DFT results

As measured, Zn3P2O8 (C2/c) has a volume of 12.80 Å³/atom (diffraction). We ran DFT (PBEsol) on gamma-Zn3P2O8 in P21/c and found that its V/N is 12.3 Å³/atom. We ran PET-OMat-S (machine-learned potential) on intermetallic Mn2PtPd in Pmmm (+1.2% axial strain in the [100] direction) (remark: doubtful: it relaxed to a cell whose proportions differ from the given one's by over 8%) and found that its E(ε) − E(0) is 0.609 meV atom⁻¹ and its uniaxial stress (tension positive) is 0.972 GPa. We ran r2SCAN+D4 on Al3BP4 in P-43m and found that its εs is 10.0. When YGa2AlO6 in Cm is calculated with DFT (PBEsol), the min. optical phonon freq. at Γ (imag. as negative) is 76.07 cm⁻¹. We ran DFT (PBEsol) on Ge2SiN4 in Pm (under +2.4% shear between [001] and [010]) and found that its me* is 0.33 m₀. When TaNb2VC2 (tantalum niobium vanadium carbide) in Cm is calculated with DFT (PBEsol), the density of states N(E) averaged over approximately EF ± 0.2 eV is 0.384 states/eV per atom. When InGaScAlO6 in R3 (-1% axial strain in the [0001] direction) is calculated with DFT (PBEsol), the me* is 0.35 m₀. When bcc Ag is calculated with PW91, the density of states N(E) averaged over approximately EF ± 0.2 eV is 0.287 states/eV per atom and the mean magnitude of the group velocity on the Fermi surface is 13.74 10⁵ m/s.